## InAl3Sb2As2 (Amm2, orthorhombic)
HISS results
V/N: 27.0 A^3/atom

## CaBi2 (Cmcm, orthorhombic)
HSE results
V/N: 31.0 A^3/atom
expt.: volume 30.82 Å³/atom (diffraction)

## Nb6RuSn (Pm-3, cubic)
HSEsol results
V/N: 17.2 A^3/atom

## CaPdAl6 (P4/mmm), -0.8% biaxial strain in the (001) plane
LAK results
V/N: 19.3 A^3/atom

## CaAu2Sn2 (P2_1/m, monoclinic)
r²SCAN results
V/N: 24.5 A^3/atom

## MgZn2O3 (P3m1, trigonal)
SCAN+rVV10 results
V/N: 11.7 A^3/atom

## scheelite-type BaMoO4 (I4_1/a, tetragonal)
PET-OMat-S (machine-learned potential) results
V/N: 17.4 A^3/atom
expt.: volume 16.67 Å³/atom (298 K, diffraction)

## Ba4Tl3InBi4 (Cm, monoclinic)
GGA-PBEsol results
V/N: 38.6 A^3/atom

## half-Heusler TiCoSb (F-43m)
r²SCAN results
V/N: 16.7 A^3/atom

## SrMg3Pd2 (P6/mmm, hexagonal)
GGA-PBEsol results
V/N: 21.5 A^3/atom

## KGaSe2 (I-42d, tetragonal)
PET-MAD-S 1.6 (machine-learned potential) results
V/N: 28.9 A^3/atom

## L12 NiAu3
WC results
V/N: 15.8 A^3/atom

## Mg2HgZnS4 (P3m1), at 4 GPa
DFT-LDA results
V/N: 20.8 A^3/atom

## orthorhombic BaSiO3
HSE results
V/N: 16.2 A^3/atom

## Cd2Zn2S3Se (Cmm2, orthorhombic)
GGA-PBEsol results
V/N: 22.6 A^3/atom

## TiNb2AlC3 (R3m, rhombohedral)
GGA-PBEsol results
V/N: 11.7 A^3/atom

## Lu2RuNi3 (R-3m), -3.6% biaxial strain in the (10-10) plane
PET-OMat-S (machine-learned potential) results
V/N: 14.7 A^3/atom

## Co2Ga2Ge (P-3m1, trigonal)
GGA-PBEsol results
V/N: 13.2 A^3/atom

## CuIn3Sb2Te2 (P-4m2, tetragonal), -2% axial strain in the [100] direction
r²SCAN results
V/N: 32.5 A^3/atom

## KSrSb (P4/nmm, tetragonal)
PET-OMat-S (machine-learned potential) results
V/N: 44.6 A^3/atom

## TiNi4Ga (C2/m, monoclinic)
r2SCAN+rVV10 results
V/N: 11.6 A^3/atom

## delafossite AgInO2
PET-OMAD-S+D3(BJ) (machine-learned potential) results
V/N: 14.4 A^3/atom
expt.: volume 14.63 Å³/atom (diffraction)

## Ba4Zn (I4/m)
PET-OMat-S (machine-learned potential) results
V/N: 50.8 A^3/atom

## KSe8 (I-4m2, tetragonal)
HSE results
V/N: 37.2 A^3/atom

## N2H8AtCl (F-43m)
r2SCAN+D4 results
V/N: 12.0 A^3/atom

## CsMgZn3As3 (Pmm2, orthorhombic)
PET-OMAD-S (machine-learned potential) results
V/N: 23.3 A^3/atom

## Rh3PtGa2 (P-3m1)
GGA-PBEsol results
V/N: 13.9 A^3/atom

## GaAl3N2P2 (P3m1, trigonal)
MS0 results
V/N: 15.4 A^3/atom

## BaPdSiGe2 (I4mm, tetragonal), +2% biaxial strain parallel to (100)
r2SCAN+SOC results
V/N: 21.5 A^3/atom

## Sc2InC (R-3m)
WC results
V/N: 18.1 A^3/atom

## Pd2ZnAl (P4/mmm, tetragonal)
GGA-PBEsol results
V/N: 13.9 A^3/atom

## LiICl2 (R-3m, rhombohedral)
PET-OMat-S (machine-learned potential) results
V/N: 40.8 A^3/atom